First-principles data

compound, symmetry, case, theory, remark, result, observed
SnPtSe4, -, "atomically thin sheet, +1.5% equibiaxial in-plane strain", PET-MAD-S 1.6 (machine-learned potential), -, "energy relative to the unstrained cell 4.989 meV/atom; mean in-plane stress, positive in tension 1.248 N/m", -
orthorhombic CaCl2, Pnnm, -, WC, -, volume 28 Å³/atom, volume = 28.09 Å³/atom (diffraction)
Au2O3, Fdd2, at 2 GPa, PBE, -, calculated smallest direct gap 1.095 eV, -
ZrW2Mo, P2/m, under 5 GPa pressure, PBE, -, longest distance from Zr to its first shell of neighbours 2.817 Å; change in volume -2.175 %, -
cubic PbTiO3, -, -, r²SCAN, doubtful: it includes the strain energy of another functional's geometry, formation energy -2.6 eV/atom, "PbTiO3 (macedonite, P4mm): formation enthalpy = -1198.7 kJ/mol, or -2.4847 eV/atom (298.15 K)"
SnBi2Se4, -, atomically thin sheet, rev-vdW-DF2, -, mean distance to the nearest neighbour 2.880 Å; height between the outermost atoms 10.90 Å; lattice constant a 4.147 Å; mean distance from the Bi site to its 6 nearest neighbours 2.980 Å, -
SiGe, Pmm2, -, SevenNet-l3i5 (machine-learned potential), -, bulk modulus 79 GPa, -
NaAg2, Fd-3m, under 2.5 GPa pressure, PET-OMat-S (machine-learned potential), without LO-TO splitting, highest zone-center phonon 222 cm-1, -
YScInN3, P-3m1, "P-3m1 configuration, 33% heteroatomic pairs", PET-OMat-S (machine-learned potential), -, bulk modulus 163 GPa, -
InAl3N4, Cm, "uniaxial [001] strain of +1%, laterally clamped", HSE06@PBE, -, calculated band gap 3.4 eV, -
Ba3ZrPbSnO9, Amm2, -, PBE, -, formation energy -2.4 eV/atom, -
HfPtSi, F-43m, -, PBEsol, -, volume 18 Å³/atom, HfPtSi (Pnma): volume = 15.91 Å³/atom (diffraction)
Zr3Sn, Fm-3m, +3% uniaxial strain along [111], PBE+SOC, -, calculated band gap 0.0 eV, "unstrained Zr3Sn (A15, Pm-3n): band gap = 0 eV (a metal, no gap)"
Ti3NbSi2Ge2, Pmmm, at 16 GPa, r²SCAN, -, lattice constant a 3.537 Å; lattice constant b 4.280 Å; lattice constant c 7.436 Å; density 6.460 g/cm³; mean distance to the nearest neighbour 2.555 Å, -
BaSrZr2O6, Amm2, -, rigid-ion Morse (force field), doubtful, shear modulus (Hill average) 101.7 GPa; Young's modulus (Hill average) 256.9 GPa; Poisson's ratio (Hill average) 0.263; longitudinal speed of sound in a polycrystal 7.427 km/s; transverse speed of sound in a polycrystal 4.211 km/s; elastic Debye temperature 570.6 K, -
Nb2O5, Cmmm, -, PBE0@PBE, -, calculated smallest direct gap 4.721 eV, "Nb2O5 (orthorhombic, Pbam): band gap = 3.5 eV"
GeSiS4, I-4, +1.5% uniaxial strain along [001], PBE0@PBE, -, calculated smallest direct gap 4.336 eV, -
TiSiC2, R3m, +1.6% uniaxial strain along [11-20], PBEsol, -, volume 12 Å³/atom, -
Pb2ZrTiO6, P4/mmm, -, PBEsol, -, calculated band gap 1.6 eV, -
HgSnSeTe, P4/mmm, -, PET-MAD-S 1.6 (machine-learned potential), without LO-TO splitting, highest zone-center phonon 113 cm-1, -
ScGe2SbSe5, P3m1, -, HSE06, -, calculated band gap 1.0 eV, -
gamma-Li3AsO4, Pnma, -, HSE06@PBE, -, calculated band gap 6.0 eV, -
rhombohedral BiAlO3, R3c, -0.75% biaxial strain in the (0001) plane, PET-OMAD-S+D3(BJ) (machine-learned potential), -, volume 11 Å³/atom, -
GeO2, C2/m, -, SevenNet-l3i5 (machine-learned potential), -, volume 11 Å³/atom, GeO2 (P42/mnm): volume = 9.26 Å³/atom (diffraction)
HfGeO4, P-4m2, -, revPBE, -, calculated band gap 1.0 eV, -
Ti3MoAl8, Imm2, +3% biaxial strain in the (001) plane, r²SCAN, -, "density of states within about 0.4 eV of the Fermi level 0.549 states/eV per atom; energy relative to the unstrained cell 18.20 meV/atom; mean in-plane stress, positive in tension 5.838 GPa", -
SiCO4, Cmmm, -, GW (G0W0@PBE), -, calculated band gap 3.5 eV, -
AlP, P63/mmc, -, rVV10, -, density 1.823 g/cm³; mean distance to the nearest neighbour 2.283 Å; lattice constant a 3.954 Å; lattice constant c 7.797 Å; mean distance from the Al site to its 3 nearest neighbours 2.283 Å, "AlP (cubic, F-43m): density = 2.4 g/cm³ (300 K)"
MnI2, -, "atomically thin sheet, +2% uniaxial strain along the shortest lattice vector", PBE, doubtful, electron effective mass 1.00 m_e, -
HfGe2SnO8, P-4m2, -, PBE, -, hole mass (harmonic mean over directions) 1.276 m_e, -
NaMnH3, Pm-3m, "(111) biaxial strain, ε = +1.5%", PBE, not the ground state, largest spin moment on one atom 3.709 μB, -
alpha-Co, -, -, AM05, -, volume 10 Å³/atom, volume = 11.07 Å³/atom (diffraction)